First-principles data

## strontium hexaferrite (Fe<sub>12</sub>O<sub>19</sub>Sr)
r2SCANh results
ΔE<sub>f</sub>: -1.9 eV per atom

## orthorhombic titanium tin oxide Ti<sub>3</sub>SnO<sub>8</sub> (space group Cmmm), light: sun, lifetime: 1, gap: HSE06, bands: semilocal
HSE06, with r2SCAN's spin-orbit correction results
calculated bandgap of the PV cell absorber: 3.37 eV

## monoclinic AsCd<sub>2</sub>P<sub>3</sub>Si<sub>2</sub> (space group C2)
DFT (r2SCAN) results
theoretical density: 4.26 g/cm3
decomposition energy (negative if stable): 3 meV per atom
crystal binding energy relative to isolated atoms: 3.33 eV per atom

## zinc blende CdS (space group F-43m)
r2SCAN+rVV10 results
atomic volume: 25 Å^3/atom
experiment: volume 24.81 Å³/atom (diffraction)

## tetragonal gallium thorium selenide GaTh<sub>5</sub>Se<sub>4</sub> (space group I4/m)
DFT (r2SCAN) results
magnetic moment: 0.0 μB/atom

## monoclinic MnO<sub>6</sub>RbWY (space group P2<sub>1</sub>)
DFT (r2SCAN) results
theoretical density: 6.00 g/cm3
decomposition energy (negative if stable): 31 meV per atom
crystal binding energy relative to isolated atoms: 5.98 eV per atom

## YZr2N3 (space group I4/mmm)
DFT (r2SCAN) results
calculated E<sub>g</sub>: 0.0 eV

## orthorhombic S<sub>4</sub>SiSr<sub>3</sub> (space group Pmmm)
DFT (r2SCAN) results
atomic volume: 26 Å^3/atom

## orthorhombic Y-V-Fe compound YVFe<sub>11</sub>(001) surface (space group Imm2)
DFT (r2SCAN) results
surface formation energy: 2.2 J m⁻²

## monoclinic O<sub>3</sub>P<sub>4</sub>S<sub>6</sub> (space group P2<sub>1</sub>/m)
G0W0@r2SCAN results
calculated minimum direct band gap (G0W0+SOC): 5.25 eV
calculated G0W0+SOC direct–fundamental gap difference: 0.00 eV

## rhombohedral C<sub>2</sub>O<sub>6</sub>SrTl<sub>2</sub> (space group R-3m)
DFT (r2SCAN) results
B<sub>0</sub>: 42 GPa

## orthorhombic calcium cobalt silicide CaCoSi<sub>2</sub>(131) surface (space group Cmcm), spin-paired calculation
DFT (r2SCAN) results
surface formation energy: 1.2 J m⁻²

## stannite Cu2CdSiTe4 (space group I-42m)
hybrid DFT (HSE06) results
atomic volume: 28 Å^3/atom

## Fe5Al3B2 (space group P4/mbm)
DFT (r2SCAN) results
modulus of elasticity in shear: 56 GPa
modulus of elasticity in tension: 150 GPa

## SiBCNH3Cl5 (space group P21/m)
diffusion Monte Carlo on cohesion (with LDA's fixed nodes) results
DMC atomization energy per atom: 4.00 eV per atom

## cubic antiperovskite Mg<sub>3</sub>NSb(210) surface
r2SCAN+rVV10 results
surface formation energy: 1.3 J m⁻²